DFT results

crystal, symmetry, case, functional, remark, result, lab value
BiGaO₃ (bismuth gallium oxide), No. 12, +1.6% strain applied along the [001] axis, DFT-PBE, -, "energy relative to the unstrained cell 1.439 meV/atom; uniaxial stress, positive in tension 1.921 GPa", -
Ta₂NbN₃ (tantalum niobium nitride), No. 174, -, DFT (LDA), -, formation energy -1.57 eV/atom, -
wurtzite SiGe, No. 186, "(0001) in-plane biaxial strain of +3.6%, no out-of-plane cell relaxation", DFT-PBEsol, -, lowest optical phonon at the zone centre (negative if imaginary) 69.69 cm⁻¹, -
BaBeTe₂ (barium beryllium telluride), No. 156, -, DFT-PBEsol, -, calculated smallest direct gap 1.107 eV, -
Zr3Si3N8, R-3m, -, DFT-PBEsol, without LO-TO splitting, highest zone-center phonon frequency 876 cm-1, -
intermetallic CuCo₇, No. 123, "(001) in-plane biaxial strain of -1.5%, no out-of-plane cell relaxation", DFT-PBE, doubtful, energy relative to the unstrained cell 6.767 meV/atom, -
intermetallic RuCu₂Al, No. 225, -, DFT (r2SCAN), -, calculated band gap 0.00 eV, -
GeSc₂Se₂Te₂, No. 119, -, WC, doubtful: the gap is so narrow that the bands may be crossed or inverted, calculated band gap 0.09 eV, -
In₃Al₅N₈ (indium aluminum nitride), No. 6, -, DFT-PBE, -, calculated band gap 1.64 eV, -
InAs, P63/mmc, -, LDA (VWN), -, density of states within about 0.2 eV of the Fermi level 0.405 states/eV per atom; mean Fermi velocity 7.780 10⁵ m/s, -
AgF₂ (silver difluoride), -, two-dimensional (2D) nanosheet, DFT-PBEsol, doubtful, lattice constant a 3.834 Å, -
HfTiS₂Se₂, -, "two-dimensional (2D) nanosheet, isotropic in-plane strain of -1.6%", HSE03, -, calculated band gap 0.52 eV, -
EuCu₂Sb₂ (europium copper antimonide), No. 129, -, PBE+U, -, formation energy -0.44 eV/atom, -
2H-AlCuO₂, -, at 3 GPa, GW (G0W0 from PBE), -, calculated band gap 3.00 eV, -
LaAlO₃ (lanthanum aluminum oxide), No. 156, -, DFT-PBEsol, -, volume 13.1 Å³/atom, LaAlO3 (Pm-3m): volume = 11.08 Å³/atom (diffraction)
Ba2ZnS3, Pnma, -0.5% biaxial strain in the (001) plane, HSE06@PBE, -, calculated band gap 3.00 eV, "unstrained Ba2ZnS3 (Pnma): band gap = 3.18 eV (powder, optical absorption spectrum)"
GaBN₂, No. 156, -, AM05, -, volume 8.6 Å³/atom, -
Sc2GaY2N5, I4/mmm, "+1% uniaxial strain along [100], other dimensions held", PET-MAD-S 1.6 (machine-learned potential), -, "energy relative to the unstrained cell 1.234 meV/atom; uniaxial stress, positive in tension 3.107 GPa", -
MgZn3O4, P3m1, at 6 GPa, DFT-PBEsol, -, lattice constant a 3.211 Å; lattice constant c 20.43 Å; density 5.178 g/cm³; mean distance to the nearest neighbour 1.947 Å; shortest distance from Mg to its first shell of neighbours 1.933 Å; longest distance from Mg to its first shell of neighbours 1.955 Å, -
LiTaO3, R-3c, +1.5% biaxial strain in the (0001) plane, DFT (r2SCAN), -, volume 10.8 Å³/atom, "unstrained LiTaO3 (R3c): volume = 10.57 Å³/atom (293 K, diffraction)"
TaNbP2, P-6m2, -, DFT-PBE, -, lowest optical phonon at the zone centre (negative if imaginary) 182.8 cm⁻¹, -
cubic gallium(III) nitride, -, "(001) biaxial strain, ε = -1.2%", Stillinger-Weber (force field), -, volume 11.3 Å³/atom, unstrained GaN (P63mc): volume = 11.52 Å³/atom (diffraction)
MoReS₂Te₂, No. 6, at 4 GPa, PBE+D3(BJ), -, lattice constant a 5.704 Å; lattice constant b 3.204 Å; lattice constant c 12.80 Å; density 8.557 g/cm³; mean distance to the nearest neighbour 2.478 Å; shortest distance from Re to its first shell of neighbours 2.340 Å, -
TaMoN₂ (tantalum molybdenum nitride), No. 156, -1% strain applied along the [0001] axis, DFT-PBEsol, -, "density of states within about 0.2 eV of the Fermi level 0.315 states/eV per atom; energy relative to the unstrained cell 2.193 meV/atom; uniaxial stress, positive in tension -6.652 GPa", -